Simulation summary

formula	space group	system	functional	computed band gap [eV]	experimental value
scheelite-type silver pertechnetate	I4₁/a, #88	-	PW91	1.43	-
NbS2Cl2	C2/m	sheet, 1 layer	PBE+D3(BJ)	1.63	bulk NbS2Cl2 (C2/m): band gap = 1.89 eV (single crystal, 298 K, indirect, optical absorption)
NbO₂ (niobium dioxide)	P6₃/mmc, #194	nanosheet, number of layers: 2	LDA (VWN)	0.00	bulk NbO2 (I41/a): band gap = 0.88 eV
GaN	-	(10-10) film, about 8 Å thick, with In for the outermost Ga	GGA-PBEsol	0.29	-
hexagonal tungsten trioxide	P6/mmm, #191	(11-20)-oriented surface, t_film = 12.3 Å	BLYP	0.00	WO3 (P6/mmm): band gap = 2.81 eV (nanostructure, UV-vis diffuse reflectance)
PtAu₃	C2/m, #12	(010)-oriented surface, t_film = 7.1 Å	RPBE	0.00	-
AuCdSn₂	P-3m1, #164	(10-10)-oriented surface, t_film = 7.8 Å	GGA-PBEsol	0.00	-
ordered Mg₀.₅Cd₀.₅Te	I-42d, #122	-	GGA-PBEsol	1.50	-
SnGeO4	P2	-	optB88-vdW	2.06	-
B1 lead selenide	-	(001)-oriented surface, t_film = 12.5 Å	DFT-LDA	0.74	bulk PbSe (Fm-3m): band gap = 0.26 eV (295 K, optical absorption edge)
SiCO₄	P1, #1	-	GGA-PBE	6.90	-
CrB-type vanadium monoboride	Cmcm, #63	(001)-oriented surface, t_film = 8.9 Å	GGA-PBE	0.00	bulk VB (Cmcm): band gap = 0 eV (metallic, no gap)
Si₃CGe₂	P3m1, #156	(11-20)-oriented surface, t_film = 9.1 Å	DFT-LDA	0.00	-
rock-salt magnesium sulfide	-	(001)-oriented surface, t_film = 7.8 Å	r²SCAN	3.43	-
As₂Se₃ (arsenic triselenide)	R-3m, #166	nanosheet, 1-layer slab	DFT-LDA	0.71	bulk As2Se3 (amorphous): optical gap = 1.77 eV
PbF2	Fm-3m	(111) surface, 17.0 Å film	DFT-LDA	4.05	bulk PbF2 (cubic, Fm-3m): band gap = 5.0 eV
ordered CdS₀.₂Se₀.₄Te₀.₄	Cm, #8	-	HSE06@PBE	1.05	-
Pb₂OFCl	Cmme, #67	(110)-oriented surface, t_film = 5.3 Å	HSE	4.05	-
α-quartz germanium dioxide	-	(0001)-oriented surface, t_film = 9.6 Å	HSEsol	5.08	bulk GeO2 (hexagonal, quartz type, P3121): band gap = 6.6 eV
ordered ZnS₀.₅Te₀.₅	R3m, #160	-	GGA-PBE	0.34	ZnS0.5Te0.5 (alloy): band gap = 2.36 eV
monoclinic gallium telluride	C2/m, #12	nanosheet, 1-layer slab	HSE06@PBE	2.00	GaTe (C2/m): band gap = 1.67 eV (nanostructure, 4 layers, room-temperature photoluminescence peak)
ordered Mg₀.₇₅Zn₀.₂₅O	Pm-3m, #221	-	HSE	3.97	-
Mg₂CdO₃	C2/m, #12	(100)-oriented surface, t_film = 6.6 Å	GGA-PBEsol	1.62	-
ordered Cd₀.₅Hg₀.₅S₀.₅Se₀.₅	P3m1, #156	-	HSEsol	0.56	-
ordered Sn₀.₅Ge₀.₅Te	Cm, #8	(010)-oriented surface, t_film = 8.5 Å	HSE06@PBE	0.78	-
xenotime-type scandium phosphate	-	-	PBE0	7.45	optical gap = 7.5 eV (powder, exciton peak in VUV luminescence excitation spectrum)
Cd2Zn2Te3Se	Fmm2	-	HSE	1.51	-
Co₄Pt₂TiNiAl₈	Imm2, #44	-	WC	0.00	-
ordered Mg₀.₈Zn₀.₂O	Immm, #71	(010)-oriented surface, t_film = 8.4 Å	HSE06@PBE	4.49	-
Y2Sc3Al3N8	Pmm2	-	r2SCANh	1.58	-
CdBe₄S₃Se₂	R3m, #160	(11-20)-oriented surface, t_film = 7.2 Å	r2SCAN+D4	3.15	-
Hf3SnSe8	P-3m1	sheet, 2 layers	r2SCAN+rVV10	0.00	-